{"compound": "orthorhombic S2Sc2Se", "space_group": "Fddd", "method": "r²SCAN+rVV10", "modulus of rigidity (G) [GPa]": 41, "Young's modulus (Y) [GPa]": 100}
{"compound": "In3VO6", "space_group": "R-3", "method": "r2SCAN", "modulus of rigidity (G) [GPa]": 67, "Young's modulus (Y) [GPa]": 179}
{"compound": "cubic Al5O12Sc3", "space_group": "Ia-3d", "method": "r2SCAN", "modulus of rigidity (G) [GPa]": 112, "Young's modulus (Y) [GPa]": 282}
{"compound": "B2 PdY", "method": "r2SCAN", "modulus of rigidity (G) [GPa]": 34, "Young's modulus (Y) [GPa]": 92}
{"compound": "monoclinic CrLi2O3", "space_group": "C2/c", "method": "r²SCAN+U", "modulus of rigidity (G) [GPa]": 47, "Young's modulus (Y) [GPa]": 122}
{"compound": "Ag2CuSbS4", "space_group": "I-42m", "method": "r²SCAN+rVV10", "modulus of rigidity (G) [GPa]": 17, "Young's modulus (Y) [GPa]": 46}
{"compound": "HfNbAlC", "space_group": "P-3m1", "method": "r2SCAN", "modulus of rigidity (G) [GPa]": 118, "Young's modulus (Y) [GPa]": 286}
{"compound": "triclinic O10Sn4Zr", "space_group": "P-1", "method": "r2SCAN", "modulus of rigidity (G) [GPa]": 97, "Young's modulus (Y) [GPa]": 252}
{"compound": "MAB phase manganese aluminium boride", "method": "r2SCAN", "modulus of rigidity (G) [GPa]": 140, "Young's modulus (Y) [GPa]": 314, "observed": "shear modulus = 102 GPa (with 9 to 12 vol% of impurity phases, at 300 K, by resonant ultrasound spectroscopy, on a polycrystal), Young's modulus = 243 GPa (with 9 to 12 vol% of impurity phases, at 300 K, by resonant ultrasound spectroscopy, on a polycrystal)"}
{"compound": "monoclinic GeIrSe", "space_group": "P21", "method": "r²SCAN+rVV10", "modulus of rigidity (G) [GPa]": 95, "Young's modulus (Y) [GPa]": 236}
{"compound": "cubic GaNi2Zn", "space_group": "Fm-3m", "method": "r2SCAN", "modulus of rigidity (G) [GPa]": 42, "Young's modulus (Y) [GPa]": 116}
{"compound": "tetragonal CuTe4Y5", "space_group": "I4/m", "method": "r²SCAN+rVV10", "modulus of rigidity (G) [GPa]": 36, "Young's modulus (Y) [GPa]": 90}
{"compound": "W2CuAl5", "space_group": "P4/mmm", "method": "r²SCAN+rVV10", "modulus of rigidity (G) [GPa]": 119, "Young's modulus (Y) [GPa]": 290}
{"compound": "tetragonal As2In3NaSe2", "space_group": "P-4m2", "method": "r²SCAN+rVV10", "modulus of rigidity (G) [GPa]": 12, "Young's modulus (Y) [GPa]": 33}
{"compound": "orthorhombic Ni4Pd", "space_group": "Immm", "method": "r2SCAN", "modulus of rigidity (G) [GPa]": 89, "Young's modulus (Y) [GPa]": 233}
{"compound": "monoclinic AgO10V4", "space_group": "Cm", "method": "r2SCAN", "modulus of rigidity (G) [GPa]": 20, "Young's modulus (Y) [GPa]": 56}
{"compound": "rhombohedral P2Te3", "space_group": "R-3m", "method": "r²SCAN+D4", "modulus of rigidity (G) [GPa]": 23, "Young's modulus (Y) [GPa]": 57}
{"compound": "orthorhombic tin monotelluride", "space_group": "Pnma", "method": "r²SCAN+rVV10", "modulus of rigidity (G) [GPa]": 16, "Young's modulus (Y) [GPa]": 39, "observed": "SnTe (Fm-3m): shear modulus = 20.8 GPa (isotropic average of measured elastic constants), Young's modulus = 51.2 GPa (ultrasonic pulse echo)"}
{"compound": "cubic CTa3V3", "space_group": "Fd-3m", "method": "r2SCAN", "modulus of rigidity (G) [GPa]": 99, "Young's modulus (Y) [GPa]": 260}
{"compound": "rhombohedral O12TeY6", "space_group": "R-3", "method": "r2SCAN", "modulus of rigidity (G) [GPa]": 76, "Young's modulus (Y) [GPa]": 195}
{"compound": "Mg4ZrTi5O16", "space_group": "P1", "method": "r2SCAN", "modulus of rigidity (G) [GPa]": 64, "Young's modulus (Y) [GPa]": 163}
{"compound": "tetragonal ordered ZnSe0.8S0.2", "space_group": "I-4m2", "method": "r2SCAN", "modulus of rigidity (G) [GPa]": 31, "Young's modulus (Y) [GPa]": 81}
{"compound": "tetragonal Co2FeGe", "space_group": "P4/mmm", "method": "r2SCAN", "modulus of rigidity (G) [GPa]": 101, "Young's modulus (Y) [GPa]": 258}
{"compound": "tetragonal Ba3F12Sc2", "space_group": "P4/mbm", "method": "r²SCAN+rVV10", "modulus of rigidity (G) [GPa]": 31, "Young's modulus (Y) [GPa]": 82}